Computed values

CaMnF₆ (space group P312) by HSE06 → formation energy from the elements -3.07 eV per atom
HfZrTiRuN4 (space group P2/m), +1.5% biaxial strain in the (001) plane by r2SCAN → density of states within about 0.2 eV of the Fermi energy 0.700 states/eV per atom, strain energy Es 5.883 meV atom⁻¹, average in-plane stress (σxx + σyy)/2 (tensile > 0) 5.935 GPa
ordered Ba₀.₇₅Ca₀.₂₅Te₀.₅Se₀.₅ (space group Ima2) by r2SCAN → electron effective mass 0.40 mₑ
CoPtAs (space group F4̄3m) by r2SCAN → density of states within about 0.2 eV of the Fermi energy 0.559 states/eV per atom, ⟨vF⟩ 5.872 10⁵ m/s, spin polarization ratio near the Fermi energy 6.62 %, Voigt–Reuss–Hill shear modulus 40.71 GPa, VRH-averaged elastic modulus E 111.4 GPa, elastic stiffness coefficient c44 43.67 GPa
Pd₇Ge (space group Fm3̄m) by GFN1-xTB (tight binding) → Voigt–Reuss–Hill shear modulus 9.41 GPa, VRH-averaged elastic modulus E 27.61 GPa, elastic stiffness coefficient c11 141.2 GPa, elastic stiffness coefficient c12 135.4 GPa, elastic stiffness coefficient c44 19.64 GPa, Poisson's ratio (Voigt–Reuss–Hill average) 0.467
InGa₂ (space group I4/mmm) by HSE06 → calculated electronic band gap 0.00 eV
CaPr₂Sc₂O₇ (space group I4/mmm), on the lattice of SrPr2Sc2O7 by r2SCAN → magnetization M 0.33 μB/atom
LaRhP (space group I4₁md) by vdW-DF3-opt2 → calculated electronic band gap 0.00 eV; vs experiment: band gap = 0 eV (a metal, no gap)
La4PSbAs2 (space group Cmmm), -2.25% biaxial strain in the (001) plane by TM → density of states within about 0.2 eV of the Fermi energy 0.112 states/eV per atom
AsCl₅ (space group C2/m), at 0.5 GPa by HSE06+D3 → cell volume per atom 27.0 A^3/atom
WCu₃ (space group Fm3̄m), -1.2% biaxial strain in the (001) plane by PET-OMat-S (machine-learned potential) → cell volume per atom 12.8 A^3/atom
ordered ZrPtSe₃.₅Te₀.₅ (space group P3m1), +2.4% shear strain between [1-100] and [11-20] by HSE06+D3(BJ) → calculated electronic band gap 0.00 eV
TaMnGa (space group I4mm) by MACE-MPA-0 (machine-learned potential) (remark: doubtful: it relaxed to a cell whose proportions differ from the given one's by over 8%) → formation energy from the elements -0.16 eV per atom
CrFe₅Al₄ (space group P4/mmm), +1.5% uniaxial strain along [001] by PBEsol → maximum local spin moment 0.707 μB, strain energy Es 1.568 meV atom⁻¹, uniaxial normal stress (compression negative) 2.978 GPa
Sc₄In₃N₇ (space group I4/mmm), +1% biaxial strain in the (001) plane by r2SCAN → electron effective mass 0.36 mₑ
SiH₂Br₂ (space group C2/c) by r2SCAN+D3(BJ) → hole effective mass mh* harmonically averaged over directions 2.822 mₑ
C6H12 (space group P21/c), at 2 GPa by HSE06+D3 → cell volume per atom 6.6 A^3/atom; vs experiment: C6H12 (P21/c) at ambient pressure: volume = 8.02 Å³/atom (110 K, diffraction)
Zn5Se4Te (space group I4/mmm) by WC (remark: doubtful: it includes the strain energy of another functional's geometry) → formation energy from the elements -0.34 eV per atom
Ca₂LuPt₇P₃ (space group I4̄m2) by SevenNet-l3i5 (machine-learned potential) → bulk elastic modulus 144 GPa
C₁₂H₈AgN₅O₃ (space group C2) by HISS → calculated smallest direct gap 3.819 eV, hole effective mass mh* harmonically averaged over directions 4.543 mₑ
C₆H₆In₂Br₂Se₄ (space group P1̄), at 1 GPa by vdW-DF-cx → calculated smallest direct gap 2.841 eV
In₂S₂Te (space group R3m) by r2SCAN+D4 → density of states within about 0.2 eV of the Fermi energy 0.231 states/eV per atom
Co4PtAl3 (space group P4mm) by MS1 → density of states within about 0.2 eV of the Fermi energy 0.506 states/eV per atom, spin polarization ratio near the Fermi energy -33.07 %, maximum local spin moment 2.018 μB
HfPtS₃Te (space group P3m1), +4.5% uniaxial strain along [0001], other dimensions held by r2SCAN+rVV10 → median energy of optical transitions 3.125 eV, strain energy Es 3.422 meV atom⁻¹, uniaxial normal stress (compression negative) 1.030 GPa
Y₃O (space group P6₃22) by r2SCAN → formation energy from the elements -1.52 eV per atom
SrHfSb₂O₈ (space group P3̄m1) by PBEsol → calculated electronic band gap 2.28 eV
CoWAs₂ (space group P6₃/mmc) by PBEsol → elastic stiffness coefficient c33 357.0 GPa, elastic stiffness coefficient c44 155.2 GPa, Poisson's ratio (Voigt–Reuss–Hill average) 0.277, speed of sound (longitudinal, polycrystalline) 5.538 km/s, shear sound speed (polycrystalline) 3.078 km/s, Debye temperature ΘD from the average sound velocity 417.8 K
NiCu₇ (space group I4/mmm) by optB86b-vdW → density of states within about 0.2 eV of the Fermi energy 0.384 states/eV per atom
C₉H₅N (space group P1̄), at 1 GPa by r2SCAN+D3(BJ) → cell volume per atom 10.0 A^3/atom; vs experiment: C9H5N (P-1) at ambient pressure: volume = 11.57 Å³/atom (173 K, diffraction)
Na₂PbMnP₂O₈ (space group P3̄m1) by r2SCAN50 → maximum local spin moment 4.676 μB
RuCu2O5 (space group I4mm), -1.6% biaxial strain in the (001) plane by rev-vdW-DF2 → cell volume per atom 16.5 A^3/atom
Rb2SrCdAs2 (space group P-4m2) by vdW-DF3-opt2 → cell volume per atom 32.8 A^3/atom